Calculated properties

According to r2SCAN meta-GGA, Cs3SF [Pm-3m, no. 221] has a heat of formation of -1.82 eV/atom.

According to HSEsol, Ti3C2Si [P63/mmc] (+1% biaxial strain in the (10-10) plane) has a DOS within ~0.4 eV of EF of 0.248 states/eV per atom, an energy relative to the unstrained structure of 3.380 meV atom⁻¹ and a mean in-plane normal stress in the tension-positive convention of 4.616 GPa.

According to HSE06 hybrid DFT, Ba3Sn2O7 [Cmmm, no. 65] ((100)-plane biaxial strain: -0.8%) has a cell length a of 4.149 Å, a unit cell dimension b of 22.67 Å, a unit cell dimension c of 4.040 Å, a theoretical density of 6.654 g/cm3, a mean NN distance of 2.242 Å and a minimum first-shell distance around Ba of 2.804 Å.

At the HSE06 hybrid DFT level, Ag3VS3Te [R3m] (remark: doubtful) shows an effective mass of electrons of 4.10 m₀.

At the GAM level, thortveitite-type manganese pyrovanadate ((001)-plane biaxial strain: -2.4%) shows a maximum local spin moment of 4.496 μ_B. When unstrained Mn2V2O7 (alpha, triclinic, P-1) is measured, the ordered moment is 5.19 μB (single crystal, for Mn, 4 K, single-crystal neutron diffraction refinement).

According to HSE06 hybrid DFT, Ca2ScAgS4 [P2/m, no. 10] (uniaxially strained by +2.4% along [100], zero transverse strain) has a theoretical Eg^dir of 2.089 eV, a directional harmonic mean hole mass ⟨1/mh*⟩⁻¹ of 0.580 m₀, an energy relative to the unstrained structure of 4.258 meV atom⁻¹ and a uniaxial stress (+ tensile, − compressive) of 2.802 GPa.

According to OFR2, hexagonal Ni3In (ferromagnetic) has a net magnetic moment μ of 0.16 Bohr magnetons per atom.

At the r2SCAN meta-GGA level, SnSi4O9 [C2, no. 5] (pressure: 4.5 GPa) (remark: doubtful) shows an effective mass of electrons of 1.40 m₀.

According to HSE06+D3, AlH2Br [C2/m, no. 12] has a mean first-shell distance ⟨R⟩ for the H site of 1.669 Å.

According to HSE06 hybrid DFT, Sr3ZnBi2O9 [P-3m1, no. 164] has a heat of formation of -1.72 eV/atom.

According to PBEsol+D3, GeP2O6F2 [P-3, no. 147] has a theoretical Eg^dir of 5.354 eV.

At the r2SCAN+rVV10 level, NaCaYF6 [P3, no. 143] shows a theoretical Eg of 8.35 eV.

According to HSE06 hybrid DFT, Sc2VAsO8 [I-4, no. 82] has a cell length a of 4.830 Å, a unit cell dimension c of 10.68 Å, a theoretical density of 4.583 g/cm3, a mean NN distance of 1.790 Å, a minimum first-shell distance around Sc of 2.174 Å and a largest Sc–ligand distance in the first coordination shell of 2.296 Å.

According to r2SCAN meta-GGA, PdAu5Zn4 [Cmmm] has a DOS within ~0.2 eV of EF of 0.267 states/eV per atom.

According to r2SCAN meta-GGA, Pt5AgP [P4/mmm, no. 123] has a heat of formation of -0.22 eV/atom.

At the r2SCAN meta-GGA level, TaWMo3 [Cm] shows an average volume per atom of 16.2 Å3/atom.